Computed values

AM05 run on LiScInAl (Pmmm) finished: E_f = -0.3 eV atom⁻¹
LDA run on Ba2SrO3 (C2/m), C2 order finished: E_f = -3.1 eV atom⁻¹
PET-OMat-S+D3(BJ) (machine-learned potential) run on TlGa3Al3Sb7 (R3m) finished: E_f = 0.0 eV atom⁻¹
r2SCAN+rVV10 run on intermetallic Re3Pt12Cu (P4/mmm, tetragonal) finished: E_f = 0.0 eV atom⁻¹
PET-MAD-S 1.6 (machine-learned potential) run on Ba3GeAlSn2 (Imm2, orthorhombic) finished: E_f = -0.7 eV atom⁻¹
RPA@r2SCAN run on titanium monosilicide (Cmmm, orthorhombic) finished: E_f = -0.4 eV atom⁻¹; vs experiment: TiSi (Pnma): formation enthalpy = -145 kJ/mol, or -0.752 eV/atom (direct reaction calorimetry)
r2SCAN+rVV10 run on scandium palladium silicide Sc2PdSi2 (C2/m, monoclinic) (remark: doubtful: it includes the strain energy of another functional's geometry) finished: E_f = -1.0 eV atom⁻¹
WC run on AlZnSbO (P4/nmm, tetragonal) (remark: doubtful: it includes the strain energy of another functional's geometry) finished: E_f = -0.9 eV atom⁻¹
SevenNet-l3i5+D3(BJ) (machine-learned potential) run on Mg2BiSbN4 (Pmn21) (remark: doubtful: it relaxed to a cell whose proportions differ from the given one's by over 8%) finished: E_f = -0.2 eV atom⁻¹
r2SCAN run on Hf2Nb2WC5 (R3m), R3m order with 30% unlike pairs finished: E_f = -0.7 eV atom⁻¹
HSE06 run on barium gold rhodium phosphide BaAuRhP2 (I-4m2, tetragonal) (remark: doubtful: it includes the strain energy of another functional's geometry) finished: E_f = -0.6 eV atom⁻¹
HSE06+D3(BJ) run on C10Br8 (P21/c, monoclinic) (remark: doubtful: it includes the strain energy of another functional's geometry) finished: E_f = 0.1 eV atom⁻¹